Calculated properties

Ti$_{3}$V$_{2}$N$_{4}$ in C2/m, monoclinic by r2SCAN -> mean density of states in a window of roughly ±0.2 eV centred on E$_{F}$ 0.273 states/eV per atom
SrNbAsO$_{2}$ in P4/mmm, tetragonal by MACE-MPA-0 (machine-learned potential) -> volume 17.7 Å3/atom
BiSbO$_{4}$ in I4$_{1}$/amd, tetragonal by PBEsol -> formation enthalpy -1.25 eV/atom
Nb$_{2}$Se$_{9}$ in C2/c, monoclinic by HSE06+D3 -> ρ 5.133 g/cm³, mean nearest-neighbour (NN) spacing 2.404 Å, lattice constant a 10.94 Å, unit-cell edge length b 12.93 Å, cell parameter along the c axis 8.249 Å, interaxial angle β in the conventional cell 96.05 °
Ag$_{15}$P$_{4}$S$_{16}$Cl$_{3}$ in I$\bar{4}$3d, cubic, biaxially strained by +3% in the (110) plane by HSE06 -> volume 22.8 Å3/atom; vs experiment: unstrained Ag15P4S16Cl3 (I-43d): volume = 21.49 Å³/atom (diffraction)
Mg$_{2}$ZnAs$_{2}$ in Ibam, orthorhombic, uniaxial [001] strain of -3% by PET-OMAD-S (machine-learned potential) -> volume 19.3 Å3/atom
Fe$_{3}$Ir in P4/mmm, tetragonal by PBEsol (remark: without LO-TO splitting) -> top zone-centre optical mode 296 cm^-1
U$_{2}$Cu$_{4}$P$_{5}$ in I4/mmm, tetragonal by PBEsol+D3(BJ) -> volume 14.4 Å3/atom